Calculated properties

With r2SCAN meta-GGA, we obtain for NaFe4B4 [P42/n] a V/N of 10.3 Å3/atom.
With r2SCAN meta-GGA, we obtain for Ti₃SbN [Cmcm, no. 63] a V/N of 14.8 Å3/atom.
With r2SCAN meta-GGA, we obtain for ScFe₄Si₂ [Pnnm, no. 58] a V/N of 13.2 Å3/atom.
With r2SCAN meta-GGA, we obtain for Sr₂MgH₆ [P3̄m1, no. 164] a V/N of 12.1 Å3/atom.
Calculations on Sb [I-43m] with r²SCAN+rVV10 yield a V/N of 41.0 Å3/atom. In experiments on Sb (R-3m), the volume is 29.99 Å³/atom (78 K, diffraction).
Calculations on CuFe2V3O12 [P-1] with r²SCAN+U yield a V/N of 12.8 Å3/atom.
Calculations on rutile nickel(II) fluoride [P4₂/mnm, no. 136] with r²SCAN+U yield a V/N of 11.1 Å3/atom. As measured, it has a volume of 11.12 Å³/atom (diffraction).
With r2SCAN meta-GGA, we obtain for SrAg₄Sb₂ [R3̄m, no. 166] a V/N of 23.6 Å3/atom. In experiments on SrAg4Sb2 (R-3m), the volume is 23.19 Å³/atom (295 K, diffraction).
Calculations on Cs2MnSn3O8 [R3m] with HSE06 hybrid DFT yield a V/N of 18.2 Å3/atom.
With r2SCAN meta-GGA, we obtain for iron (Fe) [Im3̄m, no. 229] (spin-unpolarized) a V/N of 10.1 Å3/atom. Measurements on Fe (Im-3m) find a volume of 11.84 Å³/atom (diffraction).
Calculations on BCl3 [P63/m] with HSE06+D3 yield a V/N of 26.2 Å3/atom. As measured, it has a volume of 26.21 Å³/atom (diffraction).
Calculations on alpha-Hg₃S₂Cl₂ with r²SCAN+rVV10 yield a V/N of 25.5 Å3/atom. Experimentally, it has a volume of 25.52 Å³/atom (diffraction).
Calculations on Ca₃Zn₂Ge₃ [Cmcm, no. 63] with r2SCAN meta-GGA yield a V/N of 21.4 Å3/atom.
Calculations on MoCrAl₂B₂ [Amm2, no. 38] with r2SCAN meta-GGA yield a V/N of 10.9 Å3/atom.
With DFT (PBEsol), we obtain for Cr₃AlC₂ MAX phase a V/N of 10.0 Å3/atom.
With r2SCAN meta-GGA, we obtain for magnesium hafnate (MgHfO₃) [R3c, no. 161] a V/N of 11.3 Å3/atom.
With r2SCAN meta-GGA, we obtain for NaAgGa2O4 [P-3m1] a V/N of 11.1 Å3/atom.
Calculations on Sr2NiWO6 [P21/c] with r2SCAN meta-GGA yield a V/N of 12.2 Å3/atom. Measurements on Sr2NiWO6 (I4/m) find a volume of 12.22 Å³/atom (diffraction).
With r2SCAN meta-GGA, we obtain for CuMg2AlSe4 [I-42m] a V/N of 23.8 Å3/atom.
With DFT (PBEsol), we obtain for Zr₃Fe [Cmcm, no. 63] a V/N of 19.2 Å3/atom. Experimentally, Zr3Fe (Cmcm) has a volume of 20.09 Å³/atom (diffraction).
Calculations on Sr₅(BO₃)₃Br [C222₁, no. 20] with PBE0 yield a V/N of 15.0 Å3/atom. As measured, it has a volume of 14.71 Å³/atom (diffraction).
Calculations on Ni9O10 [P-1] with r2SCAN meta-GGA yield a V/N of 9.3 Å3/atom.
Calculations on ScSe₅ [P1̄, no. 2] with r2SCAN meta-GGA yield a V/N of 28.4 Å3/atom.
With r²SCAN+rVV10, we obtain for dehydroxylated pyrophyllite (Al₂Si₄O₁₁) a V/N of 12.7 Å3/atom. When it is measured, the volume is 13.02 Å³/atom (diffraction).